PBEsol gives RuCoGa2 in P4/mmm, No. 123 (remark: without LO-TO splitting) a highest zone-center phonon of 242 cm-1.

PBEsol predicts that ordered Zr0.5Ti0.5C in P4/mmm, No. 123 (1 + 1 superlattice) has a resistivity at 300 K of 20.8 μΩ cm.

r2SCAN gives B2 TiOs in Pm-3m, No. 221 a formation energy of -0.81 eV/atom.

PBE predicts that NaCl-type lithium iodide has a shear modulus (Hill average) of 12.39 GPa, a Young's modulus (Hill average) of 30.77 GPa, an elastic constant C11 of 33.27 GPa, an elastic constant C12 of 13.20 GPa, an elastic constant C44 of 14.26 GPa and a highest zone-centre vibration of the computed cell of 132.3 cm⁻¹. When it is measured, the shear modulus is 10.89 GPa (NaCl structure, polycrystal, 298 K, Voigt-Reuss-Hill average of single-crystal constants, from single-crystal elastic constants), the Young's modulus is 27.45 GPa (NaCl structure, polycrystal, 298 K, Voigt-Reuss-Hill average of single-crystal constants, from single-crystal elastic constants), the C11 is 28.5 GPa (rock salt, single crystal), the C12 is 14.21 GPa (NaCl type, single crystal, 295 K) and the C44 is 13.5 GPa (single crystal, 298 K).

PBEsol on HSE06 bands with spin–orbit coupling gives ordered ZnS0.5Se0.5 in P3m1, No. 156 (+1.6% biaxial strain in the (0001) plane) an electron mobility at 300 K (mean over directions) of 455.9 cm²/(V s), an electron mobility at 300 K (in the strained plane, on average) of 455.0 cm²/(V s), an electron mobility at 300 K (normal to the strained plane) of 457.6 cm²/(V s), a hole mobility at 300 K (mean over directions) of 63.21 cm²/(V s), a hole mobility at 300 K (in the strained plane, on average) of 82.05 cm²/(V s) and a hole mobility at 300 K (normal to the strained plane) of 25.54 cm²/(V s).

HSE06 predicts that Y2InCu3O6 in C2/m, No. 12 has a calculated band gap of 3.27 eV.

PBEsol gives Sr2AsBr in R-3m, No. 166 a bulk modulus of 30 GPa.

PBEsol predicts that NaN3 in R-3m (+1.6% biaxial strain in the (0001) plane) (remark: without LO-TO splitting) has a highest zone-center phonon of 2240 cm-1.

MACE-MPA-0 (machine-learned potential) gives PtSb in P63/mmc (on the lattice of NiSb) a shear modulus (Hill average) of 52.56 GPa, a Young's modulus (Hill average) of 148.9 GPa, an elastic constant C11 of 335.8 GPa, an elastic constant C12 of 296.7 GPa, an elastic constant C13 of 214.4 GPa and an elastic constant C33 of 570.4 GPa.

PBEsol gives ScPt2 in Fd-3m, No. 227 a formation energy of -0.95 eV/atom.

PBEsol predicts that wurtzite ZnO in P63mc (-1% biaxial strain in the (0001) plane) has an elastic constant C33 of 236.2 GPa, an elastic constant C44 of 33.36 GPa, an energy relative to the unstrained cell of 2.038 meV/atom, a mean in-plane stress, positive in tension of -2.107 GPa, a Poisson's ratio (Hill average) of 0.384 and a longitudinal speed of sound in a polycrystal of 5.945 km/s. Experiment gives unstrained ZnO (P63mc) a C33 of 211 GPa and a longitudinal speed of sound of 5.96 km/s (Voigt-Reuss-Hill average of measured elastic constants). Experiment gives unstrained ZnO (wurtzite, P63mc) a C44 of 44.3 GPa and a Poisson's ratio of 0.353 (single crystal, 298 K, Hill average from single-crystal constants, ultrasonic pulse).

PBEsol gives ordered Mg0.5Cd0.5Se in P3m1, No. 156 an electron effective mass of 0.12 m_e.